Calculated properties

According to EAM (force field), L10 PdPt has a volume of 14.7 Å³ per atom.
Experimentally, CdCr2Se4 (Fd-3m) has a band gap of 1.3 eV (300 K). At the hybrid DFT (HSE06) level, spinel CdCr2Se4 (Fd-3m, cubic) shows a computed widest gap near the Fermi level of 1.262 eV, a computed gap between filled and empty levels of 1.262 eV and a largest spin moment on one atom of 3.172 μB.